Computed values

When MgRh6As4 in #187 is calculated with PBE, the volume is 15.5 Å³/atom. When MgRh6As4 (P-6m2) is measured, the volume is 15.03 Å³/atom (diffraction).

We ran r2SCAN on Cs2Ba2Te3 in #199 and found that its volume is 44.7 Å³/atom.

When SnF3 in #148 is calculated with r2SCAN+rVV10, the volume is 15.8 Å³/atom.

When MgMo2B2 in P4/mbm is calculated with r2SCAN, the volume is 11.3 Å³/atom.

We ran r2SCAN on CsBa2Ag6 in #191 and found that its volume is 31.7 Å³/atom.

We ran r2SCAN on Pb2Bi2Te5 in P-3m1 and found that its volume is 36.6 Å³/atom.

We ran r2SCAN+rVV10 on Cs2SnBrF5 in #107 and found that its volume is 22.3 Å³/atom.

We ran PBE on C15 Laves phase BaPt2 and found that its volume is 21.6 Å³/atom.

When Ac2PtAs in #166 is calculated with r2SCAN, the volume is 31.6 Å³/atom.

When RbNbB2O6 in #8 is calculated with r2SCAN, the volume is 15.5 Å³/atom. Experiment gives RbNbB2O6 (Pc) a volume of 13.71 Å³/atom (diffraction).

We ran r2SCAN on LaIrIn in #189 and found that its volume is 23.3 Å³/atom.

When RhPdCuSn in #216 is calculated with r2SCAN, the volume is 15.0 Å³/atom.